VO2 (space group Fm-3m) by PBE → ρ 5.096 g cm⁻³, average nearest-neighbor distance ⟨dNN⟩ 2.063 Å, unit-cell parameter a 4.764 Å, minimum nearest-neighbour distance for V 2.063 Å; vs experimental value: VO2 (monoclinic, P21/c): density 4.65 g/cm³ (X-ray density)
TiSiO4 (space group P-6m2) by PBE (remark: doubtful) → electron effective mass 6.70 mₑ
Ti3CrMo2N6 (space group P-6), -1.5% (0001) biaxial strain by PBEsol → mean atomic volume 9.8 Å3/atom
Fe2Pt3Ni3 (space group P4mm) by PET-OMat-S (machine-learned potential) (remark: without LO-TO splitting) → highest optical phonon frequency at Γ 250 cm^-1
MnFeIn4O8 (space group F-43m), -1% (001) biaxial strain by MACE-MPA-0 (machine-learned potential) (remark: not the ground state) → strain energy per atom 1.494 meV atom⁻¹, avg. in-plane stress (+ = tension) -1.747 GPa
ordered Hf0.5Ti0.5B (space group P21/m), (001)-plane biaxial strain: +1%, cell clamped out of plane by AM05 → calculated energy gap 0.00 eV
Co2AgPd (space group P-6m2) by PBE → mean atomic volume 14.0 Å3/atom
Pb2ZrTiO6 (space group P4mm) by PBEsol → total (electronic + ionic) dielectric constant 133.9; vs experimental value: PbZr0.5Ti0.5O3 (tetragonal perovskite, mainly c-axis oriented, slight rhombohedral content, P4mm): static permittivity 250 (film, along c, 300 K, LCR meter)